First-principles data

We ran GGA-PBE on NaCl-type SeSn (ε_[001] = +0.75%, uniaxial) and found that its total energy per atom referenced to zero strain is 0.569 meV atom⁻¹ and its stress along the uniaxial loading direction (positive for tension) is 0.863 GPa.

When trigonal AlGaP2 (P3m1) (ε_[0001] = -0.5%, uniaxial) is calculated with GLLB-SC, the conduction-band effective mass is 0.30 m_0.

We ran GGA-PBEsol on rhombohedral F4NaSc (R-3m) (ε_[0001] = +2.4%, uniaxial) (remark: doubtful) and found that its harmonic average of the effective mass of holes over crystal directions is 2.696 m_0.

When rhombohedral H3Ir (R-3c) is calculated with SevenNet-l3i5 (machine-learned potential), the volume per atom is 7.9 A^3/atom.

We ran GGA-PBE on rhombohedral CNTiW (R3m) and found that its electronic density of states near the Fermi level (within about 0.2 eV) is 0.338 states/eV per atom and its average electron speed at the Fermi level is 6.117 10⁵ m/s.

We ran GGA-PBE on cubic Li8OS3 (Pm-3m) (+0.75% isotropic strain within the (001) plane) and found that its volume per atom is 13.7 A^3/atom.

When ScTi2FeO6 (R3) is calculated with GGA-PBEsol, the electronic density of states near the Fermi level (within about 0.2 eV) is 0.376 states/eV per atom, the spin polarization around the Fermi energy is -99.47 % and the largest single-site spin moment (m_max) is 3.405 μ_B.

When monoclinic As2In3P4Sb3 (Cm) is calculated with PET-OMAD-S (machine-learned potential), the formation energy from the elements is 0.13 eV atom⁻¹.

Measurements on Si0.5Ge0.5 (diamond-type random alloy, Fd-3m) find a highest zone-centre phonon of 490 cm⁻¹ (film, 300 K, Raman scattering). We ran GGA-PBEsol on wurtzite SiGe (P63mc) (remark: without LO-TO splitting) and found that its top zone-centre optical mode is 407 cm⁻¹.

We ran SevenNet-0 (machine-learned potential) on triclinic CNZr2 (P-1) and found that its volume per atom is 12.8 A^3/atom.

We ran GGA-PBE on monoclinic CdO4Zn3 (Pm) and found that its volume per atom is 13.5 A^3/atom.

When Mo3ReS6Se2 (P-6m2) is calculated with PBE+D3(BJ), the net spin moment is 0.04 μB per atom.

When tetragonal CoFe3Ni2 (P4/mmm) is calculated with SevenNet-0 (machine-learned potential), the volume per atom is 11.3 A^3/atom.

When monoclinic O4SiSn (P2) (+3% strain along the [100] axis, no transverse cell relaxation) is calculated with GGA-PBEsol, the conduction-band effective mass is 0.47 m_0.

Experiment gives BiO4V (Pbcn) a volume of 13.51 Å³/atom (diffraction). When tetragonal scheelite BiO4V is calculated with SevenNet-l3i5 (machine-learned potential), the volume per atom is 13.2 A^3/atom.

When trigonal LaO6Sc3 (P3m1) (in the unit cell of LaY3O6) is calculated with GGA-PBE, the harmonic average of the effective mass of holes over crystal directions is 4.104 m_0.

When monoclinic Mo2Si10W3 (C2/m) (ε_[010] = +2%, uniaxial) is calculated with GGA-PBEsol, the distance from tungsten to the furthest atom in its first coordination sphere is 2.622 Å and the mean strain normal to the load axis is -0.382 %.

When AgCuPtSn (F-43m) is calculated with GGA-PBE, the electronic density of states near the Fermi level (within about 0.2 eV) is 0.352 states/eV per atom and the average electron speed at the Fermi level is 9.440 10⁵ m/s.

We ran GFN1-xTB (tight binding) on trigonal CGeSi2 (P3m1) (+1.5% isotropic strain within the (0001) plane) and found that its volume per atom is 17.0 A^3/atom.

We ran GGA-PBE on a sheet of SnPtSe4 and found that its lattice parameter along the a axis is 3.815 Å, its b is 6.588 Å, its mean nearest-neighbor separation is 2.571 Å, its geometric thickness (center to center of the outermost atoms) is 3.018 Å, its shortest Pt nearest-neighbour distance is 2.540 Å and its distance from platinum to the furthest atom in its first coordination sphere is 2.542 Å.

We ran MACE-MPA-0 (machine-learned potential) on tetragonal Al5IrNi2Ru2 (P4mm) (+2.25% biaxial strain in (001), no Poisson relaxation) and found that its total energy per atom referenced to zero strain is 16.93 meV atom⁻¹ and its mean in-plane normal stress in the tension-positive convention is 8.681 GPa.

We ran TPSS on BaMoS4 (I41/a) (-3% uniaxial strain along [001]) (remark: doubtful: the result may have an error that comes from the set-up or the analysis) and found that its conduction-band effective mass is 1.06 m_0.

Measurements on unstrained GeTe (rhombohedral, R3m) find a highest zone-centre phonon of 122 cm⁻¹ (A1 mode, Raman). When alpha-GeTe (R3m) (+2.25% biaxial strain in the (0001) plane) is calculated with LDA (remark: without LO-TO splitting), the top zone-centre optical mode is 107 cm⁻¹.

When Ca2CoWS6 (Fm-3m) (at 8 GPa) is calculated with MACE-MPA-0 (machine-learned potential), the volume per atom is 18.6 A^3/atom.

In experiments on GaPt3 (P4/mbm), the volume is 14.76 Å³/atom (diffraction). We ran GGA-PBE on L12 GaPt3 (Pm-3m) and found that its volume per atom is 15.3 A^3/atom.

We ran MACE-MPA-0 (machine-learned potential) on rhombohedral GeMg2O6Si (R3) and found that its lowest zone-centre optic mode frequency (negative when imaginary) is 227.9 cm⁻¹.

When rhombohedral C2HfSi (R3m) is calculated with rSCAN (remark: doubtful), the harmonic average of the effective mass of holes over crystal directions is 1.322 m_0.

We ran GGA-PBE on orthorhombic Co5Ge2Pd3Si2 (Pmm2) (under an applied pressure of 1.5 GPa) and found that its distance from cobalt to the furthest atom in its first coordination sphere is 2.817 Å and its dilatation ΔV/V is -0.814 %.

When orthorhombic AlBa2CoO5 (Imma) is calculated with PBE+U, the formation energy from the elements is -2.65 eV atom⁻¹.

When antifluorite Rb2O (Fm-3m) is calculated with GGA-PBE, the conduction-band effective mass is 0.34 m_0.

As measured, unstrained INa (Fm-3m) has a refractive index of 1.7745 (at 589 nm, 298 K). As measured, unstrained INa (NaCl structure, Fm-3m) has an electronic permittivity of 2.91 (square of refractive index). When cubic INa (Fm-3m) (+2.4% isotropic strain within the (001) plane) is calculated with GGA-PBEsol, the lowest zone-centre optic mode frequency (negative when imaginary) is 94.34 cm⁻¹, the ⟨ε∞⟩ is 3.416, the static refractive index n(0) averaged over directions is 1.848 and the birefringence (ne − no) is -0.003.

When tetragonal InN4Sc3 (I4/mmm) is calculated with GGA-PBEsol, the conduction-band effective mass is 0.27 m_0.